Compound  Symmetry  System  Theory  Remark  Result  measured
InAl2  I4/mmm  -  MACE-MPA-0 (machine-learned potential)  -  elastic stiffness constant C$_{44}$ 8.59 GPa; ν (Hill average) 0.408; polycrystalline longitudinal elastic wave velocity v$_l$ 3.599 km/s; transverse sound velocity v$_t$ of the polycrystalline aggregate 1.418 km/s; elastic-constant Debye temperature T$_D$ 176.6 K  -
RuPt  #123  -  r²SCAN  -  density of states N(E) averaged over approximately E$_F$ ± 0.2 eV 1.330 states/eV per atom; avg. Fermi velocity v$_F$ 4.885 10⁵ m/s  -
TaRuCo$_2$  #139  -  GGA-PBEsol  -  cell volume per atom 13 Å³/atom  -
LiHg$_2$InSe$_2$S$_2$  #81  -  mBEEF  -  hole effective mass (harmonic mean over directions) 0.387 m0  -
Ga$_2$Al$_2$N$_3$Sb  #8  -  GGA-PBEsol  -  cell volume per atom 17 Å³/atom  -
C$_2$H$_8$N$_4$O$_3$  #14  at 0.5 GPa  TASK  -  theoretical band-gap energy 6.7 eV  -
LaCo$_2$SiN  #63  -  MACE-MPA-0 (machine-learned potential)  without LO-TO splitting  highest-frequency Γ mode without LO–TO splitting 559 cm^-1  -
Cr$_5$Sn  #65  -  SevenNet-l3i5 (machine-learned potential)  -  polycrystalline shear modulus in the Voigt-Reuss-Hill approximation 34.91 GPa; Hill Young's modulus E$_H$ 98.72 GPa; ν (Hill average) 0.414; polycrystalline longitudinal elastic wave velocity v$_l$ 5.453 km/s; transverse sound velocity v$_t$ of the polycrystalline aggregate 2.089 km/s; elastic-constant Debye temperature T$_D$ 299.2 K  -
UAu$_2$Si$_2$  #129  -  BEEF-vdW  not the ground state  theoretical band-gap energy 0.0 eV  UAu2Si2 (I4/mmm): band gap 0 eV (a metal, no gap)
IrCu$_5$  #65  -  GGA-PBEsol  -  density of states N(E) averaged over approximately E$_F$ ± 0.2 eV 0.518 states/eV per atom  -
NbW$_2$Mo$_4$  #12  +1.6% [001] uniaxial strain, lateral dimensions fixed  GGA-PBEsol  doubtful  E(ε) − E(0) 4.822 meV atom⁻¹  -
La$_3$CuZrS$_7$  #173  +2.4% (10$\bar{1}$0) biaxial strain  HSE  -  theoretical smallest valence-to-conduction band gap at the same k-point 2.825 eV; hole effective mass (harmonic mean over directions) 1.244 m0; E(ε) − E(0) 5.054 meV atom⁻¹; avg. in-plane stress (+ = tension) 1.324 GPa  -
AlB$_2$As$_3$  #186  -  r²SCAN+D4  -  cell volume per atom 16 Å³/atom  -
IrMn  P4/mmm  -  BEEF-vdW  -  density of states N(E) averaged over approximately E$_F$ ± 0.4 eV 1.097 states/eV per atom; largest single-site spin moment (m$_{max}$) 2.579 Bohr magnetons  -
Li$_7$Cu  #65  [010]–[100] shear strain: +3%  HSE  doubtful: it relaxed to a cell whose proportions differ from the given one's by over 8%  density of states N(E) averaged over approximately E$_F$ ± 0.2 eV 0.364 states/eV per atom; E(ε) − E(0) 0.870 meV atom⁻¹; shear component of the stress tensor 0.401 GPa  -
FeCoPt$_2$Ni$_4$  #115  -  PBEsol+DMFT  -  largest long-lived d-shell local moment in the paramagnetic state 2.641 Bohr magnetons; largest unscreened (instantaneous) d-shell local moment 2.845 Bohr magnetons  -